DFT results

HgTl5Te2 in Pbam; r2SCAN; B0 27 GPa
Cu3VTe3Se in R3m; HSE06; magnetic moment 0.0 μB/atom
TiSiO4 in I41/amd; HSE06; calculated bandgap 4.4 eV
In2V2O7 in C2/m; r²SCAN+U (remark: without LO-TO splitting); maximum zone-center phonon frequency (no LO-TO splitting) 791 cm-1
(101)-oriented Cs2AgYBr6 surface in I4/m; r2SCAN; VBM depth below vacuum 6.2 eV
Ti2MnBe in Fm-3m; r2SCAN; magnetic moment 0.0 μB/atom
CdSbSe2Cl in C2/m; G0W0 from r²SCAN, with spin-orbit coupling where it matters, averaged at 300 K, over all directions; average hole effective mass (G0W0) 0.852 m₀
La2MgGeO6 in R-3; r2SCAN; magnetic moment 0.0 μB/atom
ordered Ge0.5Si0.5S2 in I-4; r2SCAN; B0 27 GPa
CdSc2O4 in Fd-3m; r2SCAN (remark: without LO-TO splitting); maximum zone-center phonon frequency (no LO-TO splitting) 639 cm-1
Nb6Mo5Pt in Immm, interstitial O; r2SCAN; Eb of one added O atom 2.12 eV; relaxation volume Ω_rel of an interstitial oxygen atom 7.8 Å^3; net spin moment change of the simulation cell after inserting one oxygen atom 0.00 μ_B
(411)-oriented SmAgAs2 surface in Pnma; r2SCAN; surface energy per unit area 0.9 J m-2
MgTa2O6 in Pbcn; HSE06; volume 11 Å³ per atom; vs experiment: MgTa2O6 (P42/mnm): volume = 11.38 Å³/atom (diffraction)
Zr3B4 in Immm; r2SCAN; volumetric mass density 6.20 g/cm^3; energy relative to competing phases 38 meV per atom; cohesive energy per atom 6.85 eV per atom; total DOS at the Fermi energy 0.41 per eV per atom
RbHg3Br7 in C2/m; r²SCAN+rVV10; volumetric mass density 5.93 g/cm^3; energy relative to competing phases 24 meV per atom; cohesive energy per atom 2.02 eV per atom
(2-1-12)-oriented Rh7Ir2 surface in P-31m; r²SCAN+rVV10; work function Φ 5.0 eV